Simulation summary

Formula & Symmetry & Case & Theory & Remark & Result & expt. \\
\hline
HfRuRhGa & No. 216 & +3% equibiaxial strain in (001) & rev-vdW-DF2 & - & density of states within about 0.2 eV of the Fermi level 0.148 states/eV per atom; energy relative to the unstrained cell 29.17 meV/atom; mean in-plane stress, positive in tension 10.06 GPa & - \\
Ta$_2$V$_2$CN & No. 6 & - & BLYP & - & formation energy -0.7 eV/atom & - \\
CaGaAlSe$_2$S$_2$ & No. 4 & -0.8% equibiaxial strain in (010) & SevenNet-0 (machine-learned potential) & - & energy relative to the unstrained cell 0.956 meV/atom; mean in-plane stress, positive in tension -0.766 GPa & - \\
Ir$_4$As$_4$Se$_3$S & No. 146 & - & DFT-HSE06 & - & calculated smallest direct gap 2.639 eV & - \\
ZnTe & No. 87 & - & DFT-r2SCAN & - & lowest optical phonon at the zone centre (negative if imaginary) 33.61 cm⁻¹; mean electronic relative permittivity 6.557; long-wavelength refractive index (mean over directions) 2.561 & ZnTe (F-43m): electronic permittivity 7.28, refractive index 2.76 (at 1240 nm, 298 K) \\
Nb$_5$VIn$_2$ & No. 139 & - & HISS & - & calculated band gap 0.0 eV & - \\
Pd$_2$B & No. 58 & -3.6% equibiaxial strain in (100) & DFT-r2SCAN & without LO-TO splitting & highest zone-center phonon 611 cm-1 & - \\
GeSiN$_2$O & No. 8 & +1.5% equibiaxial strain in (001) & DFT-HSE06 & - & calculated smallest direct gap 5.330 eV & - \\